DFT results

Crystal  Space group  Theory  Calculated energy gap [eV]  lab value
Bi2MnTe4 (bismuth manganese telluride)  R-3m  LAK  1.04  band gap = 0.17 eV (single crystal, 30 K, infrared interband onset)